{"formula": "wurtzite MgO", "case": "(11-20) in-plane biaxial strain of +2%", "xc": "rigid-ion Morse (force field)", "volume [Å³/atom]": 12, "experiment": "unstrained MgO (Fm-3m): volume = 9.34 Å³/atom (diffraction)"}
{"formula": "monoclinic TaTe₂", "sg": "No. 12", "xc": "PBE+D3(BJ)", "shortest distance from Te to its first shell of neighbours [Å]": 2.670, "longest distance from Te to its first shell of neighbours [Å]": 2.893}
{"formula": "MnRbTe₂", "sg": "No. 119", "xc": "GGA-PBE", "density of states within about 0.2 eV of the Fermi level [states/eV per atom]": 0.424, "mean Fermi velocity [10⁵ m/s]": 3.709, "spin polarisation near the Fermi level [%]": 100, "largest spin moment on one atom [μB]": 3.764}
{"formula": "Ga₂Th", "sg": "No. 141", "case": "(001) in-plane biaxial strain of -0.8%", "xc": "AM05", "energy relative to the unstrained cell [meV/atom]": 1.940, "mean in-plane stress, positive in tension [GPa]": -1.694}
{"formula": "AlCrFe₂", "sg": "No. 225", "xc": "GGA-PBEsol", "lattice constant a [Å]": 5.596, "density [g/cm³]": 7.227, "mean distance to the nearest neighbour [Å]": 2.423, "experiment": "a = 5.805 Å (L2_1)"}
{"formula": "MoReTe₄", "sg": "No. 12", "case": "-1.2% axial strain in the [010] direction", "xc": "rev-vdW-DF2", "computed band gap [eV]": 0.0}
{"formula": "In3PAs2", "sg": "P3m1", "case": "+2% uniaxial strain along [0001], other dimensions held", "xc": "GGA-PBE", "mean distance to the nearest neighbour [Å]": 2.648, "shortest distance from As to its first shell of neighbours [Å]": 2.673, "longest distance from As to its first shell of neighbours [Å]": 2.713}
{"formula": "Li₈O₆Pb", "sg": "No. 148", "case": "pressure: 2.5 GPa", "xc": "r²SCAN", "lattice constant a [Å]": 5.475, "lattice constant c [Å]": 15.49, "density [g/cm³]": 4.445, "mean distance to the nearest neighbour [Å]": 1.913, "experiment": "Li8O6Pb (R-3) at ambient pressure: a = 5.543, c = 15.63 Å (diffraction)"}
{"formula": "WMoSe4", "sg": "P-6m2", "xc": "LDA", "mean electron effective mass [m_e]": 0.53}
{"formula": "ordered Mg₀.₅Cd₀.₅Si₀.₅Ge₀.₅O₃", "sg": "No. 146", "case": "(0001) in-plane biaxial strain of +1.5%", "xc": "GGA-PBE", "strain normal to the (0001) plane [%]": -0.872}
{"formula": "InGa3P3As", "sg": "P3m1", "xc": "GFN1-xTB (tight binding)", "bulk modulus [GPa]": 69}
{"formula": "GeSi3", "sg": "R3m", "case": "+2% biaxial strain in the (0001) plane, other dimensions held", "xc": "r²SCAN", "energy relative to the unstrained cell [meV/atom]": 11.59, "mean in-plane stress, positive in tension [GPa]": 4.284}